Computed values

A sheet of TiSnSSe3 (Cm) (1 layer) was studied in HSE06+D3(BJ) (remark: doubtful), where its work function Φ equals 6.0 eV. N substituting for C (next to 6 Zr) in HfZr3C4 (R-3m) (1 in 16) was studied in mBEEF, where its substitutional energy equals -2.3 eV. Fe8MnPdPt2 (No. 6) was studied in PBEsol (remark: not the ground state), where its electronic density of states near the Fermi level (within about 0.4 eV) equals 1.250 states/eV per atom, its spin polarisation near the Fermi level equals -24.21 % and its maximum atom-resolved spin moment equals 3.091 Bohr magnetons. Within PBEsol, a Br_Te center (next to 3 Hf) in a sheet of Hf3Se6SnTe2 (1 in 6) (remark: doubtful) is found to have a work function Φ of 5.3 eV. Within HSE06, the (100) face of Fe3Ni2Pt4 (No. 12) (15.7 Å film) is found to have a calculated band gap Eg of 0.0 eV. CsH6KPd (No. 216) was studied in HSE06, where its bulk elastic modulus equals 14 GPa. Within r²SCAN, a Cu_Pd^{0} center in Au6CuPd (No. 123) (32-atom cell) is found to have an electronic density of states near the Fermi level (within about 0.4 eV) of 0.290 states/eV per atom. The (010) face of O2V (No. 63) (10.4 Å film) was studied in PBEsol, where its work function Φ equals 3.6 eV. Experimentally, O2V (P21/c) has a work function of 4.81 eV. Within r2SCAN-L, a C_N^{0} center (site 5 of 5) in CN5NbTi5 (No. 156) (48-atom cell, from the pure elements) (remark: doubtful: it includes the strain energy of another functional's geometry) is found to have a formation energy E_f of 1.5 eV. Within optPBE-vdW, an atomically thin sheet of AsO2 is found to have an IP of 8.8 eV. A Si_Al center (site 2 of 5) in Al7La2Mg (No. 115) (1 in 28) was studied in PBEsol, where its substitutional energy equals 0.3 eV. A Mg_Ge center in GeHf2 (No. 140) (1 in 8) was studied in r²SCAN, where its electronic density of states near the Fermi level (within about 0.4 eV) equals 0.495 states/eV per atom. The (010) face of wolframite-type MgMoO4 (5.7 Å film) was studied in HSE06, where its calculated minimum vertical band gap equals 4.770 eV. Measurements on bulk MgMoO4 (C2/m) find a band gap of 4.97 eV (single crystal, optical absorption edge). A film with its surfaces parallel to the (100) planes of HfMoZr (about 8 Å thick) was studied in HISS, where its electronic density of states near the Fermi level (within about 0.2 eV) equals 0.846 states/eV per atom. Within LDA, the (100) face of In3Ti2 (No. 83) (10.1 Å film) (remark: doubtful: it includes the strain energy of another functional's geometry) is found to have a surface formation energy of 1.5 J/m². Within r²SCAN, HfTi2N2 (Immm) is found to have a volume per atom of 12 Å^3/atom.